Simulation summary

BLYP predicts that Sr2AlNbO6 in Fm-3m has a lattice parameter a of 7.918 Å. When it is measured, a = 7.779 Å (295 K, X-ray powder diffraction).
LDA predicts that orthorhombic Ca$_{10}$Ge$_{16}$B$_{6}$O$_{51}$ in Pba2, no. 32 has a lattice parameter a of 14.920 Å, a cell parameter along the b axis of 26.035 Å and a unit cell dimension c of 4.676 Å.
r²SCAN0 gives calcite-type MgCO$_{3}$ a lattice parameter a of 4.604 Å and a unit cell dimension c of 14.885 Å. Measurements on it find a = 4.634, c = 15.019 Å.
rev-vdW-DF2 gives pyrite-type RuS$_{2}$ a lattice parameter a of 5.635 Å. As measured, it has a = 5.57 Å (laurite, artificial crystals, X-ray diffraction).
PBE0 predicts that B4C in Cm has a lattice parameter a of 8.730 Å, a cell parameter along the b axis of 5.579 Å, a unit cell dimension c of 5.030 Å and a unit-cell angle β of 118.82 °.
MS2 predicts that A15 Cr$_{3}$Ga in Pm$\bar{3}$n, no. 223 has a lattice parameter a of 4.585 Å. In the lab, Cr3Ga (Pm-3n) shows a = 4.64 Å (Cr3Si type).
PBE predicts that orthorhombic BaTm$_{2}$ZnO$_{5}$ in Pnma, no. 62 has a lattice parameter a of 12.271 Å, a cell parameter along the b axis of 5.687 Å and a unit cell dimension c of 7.052 Å. Experimentally, BaTm2ZnO5 (Pnma) has a = 12.258, b = 5.684, c = 7.01 Å (diffraction, on the paper's own axes).
r²SCANh gives Ba2V2Te2O11 in P21/m a lattice parameter a of 7.516 Å, a cell parameter along the b axis of 7.666 Å, a unit cell dimension c of 9.617 Å and a unit-cell angle β of 93.87 °.